Computed values

According to GGA-PBEsol, the (11-20) surface of VWCN in R3m (6.1 Å film) has a work function of 4.53 eV.
At the SevenNet-0 (machine-learned potential) level, Ag2AsKO4 in I-42m shows a volume of 16.3 Å³/atom. In the lab, it shows a volume of 15.42 Å³/atom (293 K, diffraction).
According to r²SCAN+rVV10, MoReS8Ta2 in Cm (remark: doubtful) has a density of states within about 0.4 eV of the Fermi level of 0.224 states/eV per atom.
At the MACE-MPA-0+D3(BJ) (machine-learned potential) level, a neutral Ge-site vacancy in ordered MgGe0.5Si0.5O3 in R3 (40-atom cell, from the pure elements) shows a defect formation energy of 11.23 eV.